Computed values

1. lithium aluminate (space group P41212): revPBE+D3 vL 7.82 km s⁻¹, transverse elastic wave velocity 4.25 km s⁻¹, characteristic Debye temperature Θ 643 K [expt.: LiAlO2 (phase not stated): Debye temperature = 676 K (calorimetric, low-temperature heat capacity)]
2. chromium(II) fluoride (space group P21/c): revTPSS total magnetic moment per atom 1.33 μB per atom
3. C14 TiCr2: OFR2 ΔEf -0.06 eV/atom
4. antifluorite potassium sulfide: HSE lattice constant a 7.417 angstrom [expt.: a = 7.39 Å (fluorite, X-ray diffraction)]
5. sillenite Bi12TiO20: optB86b-vdW calculated E_gap 2.30 eV [expt.: band gap = 3.1 eV (sillenite, single crystal)]
6. stibiocolumbite (NbSbO4): HSE calculated E_gap 3.70 eV [expt.: band gap = 3.1 eV (powder)]
7. NaCl-type barium oxide: DFT-LDA (remark: of the electrons alone, at long wavelengths) refractive index (RI) 2.07, Δn 0.000 [expt.: refractive index = 1.98 (at 589 nm, made by fusion)]
8. EuBiW2O9 (space group Pnma): r²SCAN0 ΔEf -2.32 eV/atom
9. rubidium iron molybdate (space group P-3m1): r²SCAN+D4 (remark: the highest of several in any direction; with HSE06's ε∞) LO phonon frequency at Γ 971 cm⁻¹
10. cubic sodium chlorate: r²SCAN volume 14.1 Å³/atom [expt.: volume = 14.12 Å³/atom (diffraction)]
11. AgAlTe2 (space group I-42d): r²SCAN lattice constant a 6.377 angstrom, c 12.079 angstrom [expt.: a = 6.309, c = 11.85 Å (chalcopyrite, 298 K)]
12. C15 NbCr2 (space group Fd-3m): rev-vdW-DF2 bulk modulus B 236 GPa [expt.: bulk modulus = 229.4 GPa (experiment quoted from Chu et al. 1995)]
13. K3Nb2AsSe11 (space group Cc): HSE ΔEf -0.82 eV/atom
14. osmium tetroxide (space group C2/c): PBE0 calculated E_gap 5.94 eV
15. thallium(III) oxide (space group Ia-3): PBE0 ΔEf -0.61 eV/atom [expt.: formation enthalpy = -390.4 kJ/mol (cubic, 298 K)]
16. cubic potassium niobate: GGA-PBE lattice constant a 4.027 angstrom [expt.: a = 4.021 Å (cubic perovskite, high-temperature cubic phase)]